[hybrid DFT (HSE06)] AgSbS2 (Fd-3m, #227): theoretical minimum direct energy gap = 1.77 eV; vs expt.: AgSbS2 (miargyrite, monoclinic, Cc): band gap = 1.72 eV (powder, diffuse reflectance spectroscopy)
[DFT (r2SCAN)] NbW2B6 (P6/mmm, #191): volume per atom = 8.9 Å3/atom
[DFT (r2SCAN)] K2C3O7 (P1, #1): theoretical minimum direct energy gap = 5.27 eV
[PBEsol+DMFT at 600 K with a fixed double counting, paramagnetic] Co3Si (P63/mmc, #194), double counting: fixed, kelvin: 600: DMFT spectral gap in the paramagnetic state = 0.0 eV, correlation-induced mass enhancement calculated with DMFT = 1.7, Sommerfeld parameter γ per f.u. in dynamical mean-field theory (DMFT) = 22.9 mJ/(mol K²), maximum persistent local magnetic moment along one axis in the paramagnetic state (DMFT) = 0.4 μB, largest equal-time local moment along one axis in DMFT = 1.46 μB; vs expt.: Co3Si (phase not stated): band gap = 0 eV (metallic, no gap)
[r2SCAN+rVV10] Rb2Sc2SnSe5 (P21/m, #11): formation enthalpy = -1.55 eV atom⁻¹
[DFT (r2SCAN)] K2AgF6 (I4/mmm, #139): first-step weight loss due to F2 release = 6.3 %
[r2SCAN+U] Cs2Co2O5 (P321): D_calc = 3.59 g/cm³
[r2SCAN+U fit to orders, Monte Carlo] BaNi2(PO4)2 (R-3), transition: Néel: Néel temperature from energy mapping = 11 K; vs expt.: Néel temperature = 24 K
[r2SCAN+rVV10] FeSc2O4(OH) (P3m1, #156): maximum local magnetic moment = 3.63 μB, saturation magnetization = 0.00 T, energy of the lowest non-ferromagnetic order relative to the ferromagnetic state = -315 meV per magnetic atom
[DFT-PBE] rutile-type IrO2: D_calc = 11.42 g/cm³, decomposition energy ΔEd (compound minus competing phases) = -362 meV per atom, atomisation energy per atom = 5.32 eV atom⁻¹, electronic DOS g(EF) = 0.50 per eV per atom; vs expt.: density = 11.7 g/cm³ (tetragonal, 298 K), cohesive energy = 4.6736 eV per atom (tetragonal, 0 K)
[r2SCAN+rVV10] Sc4C3 (I-43d, #220): formation enthalpy = -0.67 eV atom⁻¹
[DFT (r2SCAN)] Tl2BeBr4 (P42/mcm, #132): volume per atom = 31.1 Å3/atom